Computed values

Task: estimate the DFT (r2SCAN) result for CoNi4Sn [F-43m].
Answer: cell volume per atom 12.3 Å³ per atom

Experiment gives Tl2PbZrS4 (C2/c) a volume of 25.31 Å³/atom (296 K, diffraction).
Task: estimate the DFT (PBE) result for Tl2PbZrS4 [C2/c].
Answer: cell volume per atom 26.4 Å³ per atom

Task: estimate the DFT (r2SCAN) result for TiFeRu4Al2 [I41/amd].
Answer: E_form -0.63 eV per atom

Task: estimate the r2SCAN+U result for MnFe(PO4)2 [Pmc21].
Answer: magnetic moment per atom 0.00 Bohr magnetons per atom

Task: estimate the DFT (PBEsol) result for Ag5(HF2)2F8 [C2/m].
Answer: high-frequency relative permittivity 6.31, lowest optical phonon frequency ω_opt(Γ) 28 1/cm and maximum phonon frequency ω_max at Γ (with NAC) 2203 1/cm

Q: What does DFT (PBE) give for Sc3AlN [Pm-3m]?
A: The cell volume per atom is 17.2 Å³ per atom.

Q: What does DFT (r2SCAN) give for Zr4Ta2C5 [C2/m]?
A: The crystallographic density Dx is 8.83 g/cm3, the formation energy ΔEcp relative to the most competing phases is -2 meV/atom, the cohesive energy is 7.90 eV per atom and the electronic density of states at the Fermi level N(EF) is 0.25 per eV per atom.

Q: What does DFT (PBE) give for V2Ga [I4/mcm]?
A: The E_form is -0.06 eV per atom.